* Ag₃SnP₇(010) surface (No. 11), 16.5 Å film: PBEsol mean distance to the nearest neighbour 2.281 Å, distance between the film's outermost nuclei 15.23 Å, shortest distance between two atoms 2.043 Å
* Zn₄Sn₃GeO₁₂ (No. 8): MACE-MPA-0 (machine-learned potential) highest zone-centre vibration of the computed cell 821.5 cm⁻¹
* CsLi₂Cl₃(110) surface (No. 63), 7.3 Å film: MS2 calculated smallest direct gap 6.066 eV
* CdAlCrS₄ (No. 74): PBE shear modulus (Hill average) 33.91 GPa, Young's modulus (Hill average) 89.22 GPa, highest zone-centre vibration of the computed cell 398.9 cm⁻¹, largest spin moment on one atom 2.694 μB, energy of mixing from CdCr2S4 and CdAl2S4 in the Fd-3m structure -3.058 meV/atom, Poisson's ratio (Hill average) 0.316
* barium zinc fluoride (BaZnF₄) (No. 36): r²SCAN+D3(BJ)-ATM calculated band gap 5.45 eV
* ordered AlP₀.₆Sb₀.₄ (No. 5): MACE-MPA-0 (machine-learned potential) shear modulus (Hill average) 37.20 GPa, Young's modulus (Hill average) 96.15 GPa, highest zone-centre vibration of the computed cell 391.0 cm⁻¹
* corundum-type diindium trioxide(0001) surface (No. 167), 4.8 Å film: PBE (remark: doubtful: it includes the strain energy of another functional's geometry) surface energy 1.11 J/m2
* NiNbO₄(001) surface (No. 13), 5.0 Å film: optB88-vdW (remark: doubtful: it includes the strain energy of another functional's geometry) surface energy 1.26 J/m2
* thallium arsenic selenide (Tl₃AsSe₃) (No. 160), selenium-site sulfur, 1 in 12: r2SCAN calculated widest gap near the Fermi level 1.021 eV, calculated gap between filled and empty levels 1.021 eV; vs experiment: undoped Tl3AsSe3 (R3m): band gap 1.3 eV
* ordered Zr₀.₅Ti₀.₅O₂ (No. 18): PBE+U calculated smallest direct gap 2.982 eV; vs experiment: Zr0.5Ti0.5O2 (alloy, Pbcn): band gap 3.65 eV (diffuse reflectance at room temperature)
* PtSn4 (Ccce): PBE volume 24.6 Å³/atom; vs experiment: volume 23.39 Å³/atom (diffraction)
* TiAl₂(001) surface (No. 63), 9.4 Å film: SevenNet-0 (machine-learned potential) surface energy 1.43 J/m2
* tetragonal strontium titanium trioxide: PBE volume 12.3 Å³/atom; vs experiment: volume 11.84 Å³/atom (diffraction)
* ordered Zr₀.₅Ti₀.₅Si₂ (No. 38), neutral titanium vacancy defect, 30-atom cell, from the pure elements: MACE-MPA-0 (machine-learned potential) defect formation energy 3.26 eV
* wurtzite AlSb (P63mc), (10-10) surface, 15.1 Å film: PBE+D2 calculated smallest direct gap 1.087 eV; vs experiment: bulk AlSb (F-43m): smallest direct gap 2.22 eV (300 K, optical)
* Y2Sc2InN5 (C2/m), O substituting for N (next to 2 In, 1 Sc and 3 Y), 1 in 15: PBE lattice constant a 10.96 Å, lattice constant b 3.337 Å, lattice constant c 8.197 Å, mean distance from the doped site to its 6 nearest neighbours 2.426 Å, change in volume per atom -0.227 %
* silicon(IV) oxide (SiO₂), (0001)-oriented slab, about 7 Å thick, with Se for the outermost O: PBE electron affinity 4.02 eV
* Fe₂CoNi(110) surface (No. 123), 8.2 Å film: PBE work function 4.73 eV
* chromium(III) tantalate (CrTaO₄) (No. 65): PBE energy of formation -2.45 eV/atom
* lithium metatitanate (Li₂TiO₃) (No. 71), (010) surface, 7.9 Å film: PBEsol ionization energy 6.06 eV
* ε-tungsten hemicarbide, neutral native tungsten interstitial, 27-atom cell: PBE largest shift of a host atom 0.776 Å
* ordered In₀.₅Ga₀.₅Se (No. 186): PET-MAD-S 1.6+D3(BJ) (machine-learned potential) volume 26.9 Å³/atom
* Co₄Pd₃, (100)-oriented slab, about 10 Å thick ({211} on the underlying cubic axes): PBEsol net moment 1.16 μB/atom
* ScAgO2 (P63/mmc): HSEsol calculated widest gap near the Fermi level 3.472 eV, calculated gap between filled and empty levels 3.472 eV; vs experiment: ScAgO2 (R-3m): optical gap 3.8 eV (powder, diffuse reflectance)
* TaNbO5 (Pm), Mo substituting for Ta, 1 in 4: PBE (remark: doubtful) substitution energy 3.60 eV
* Ni (Fm-3m): LDA net moment 0.62 μB/atom; vs experiment: saturation moment per atom 0.6 μB (bulk value)
* NaLaNi2O4 (Amm2), (010) surface, 9.1 Å film: PBE mean distance to the nearest neighbour 1.965 Å, distance between the film's outermost nuclei 7.600 Å, shortest distance between two atoms 1.835 Å
* rucklidgeite (PbBi₂Te₄) (No. 166): LDA (VWN) calculated smallest direct gap 0.508 eV
* ordered In₀.₇₅Ga₀.₂₅Se (No. 156), gallium-site tin, 1 in 4: PBE+D3(BJ) lattice constant a 3.992 Å, lattice constant c 16.59 Å, mean distance from the doped site to its 4 nearest neighbours 2.754 Å, change in volume per atom 1.598 %
* PtNiGeSi (No. 26): PBE energy of formation -0.45 eV/atom
* In2Ga2BAlAs6 (Cm): optB88-vdW energy of mixing from In2Ga3AlAs6 and In2B3AlAs6 in the Cm structure 7.253 meV/atom
* ScCoSn (No. 69): LDA (remark: doubtful: it includes the strain energy of another functional's geometry) energy of formation -0.34 eV/atom